crystal, symmetry, case, theory, remark, volume [Å³/atom], observed
HgMnRbCsF6, I-4m2, -, PBE+U, doubtful, 18.1, -
ordered Sn0.2Ge0.1Si0.7, Cm, "(010) biaxial strain, ε = -2%", GFN1-xTB (tight binding), -, 23.3, -
ordered NaCl0.75Br0.25, I4/mmm, -, GGA-PBE, -, 24.1, -
ScSbSe2Te, R3m, uniaxially strained by +1.5% along [1-100], DFT-LDA, -, 25.9, -
AlFeLa2O6, R-3, "(0001) biaxial strain, ε = -1%", GGA-PBEsol, -, 10.7, -
Ta4CN3, Cmmm, -, DFT-LDA, -, 10.5, -
In5GaN6, Pmm2, -, GFN1-xTB (tight binding), -, 16.5, -
rhombohedral Sb, R-3m, at a pressure of 4.5 GPa, PET-OMat-S (machine-learned potential), -, 28.7, "Sb (R-3m) at ambient pressure: volume 30.21 Å³/atom (299 K, diffraction)"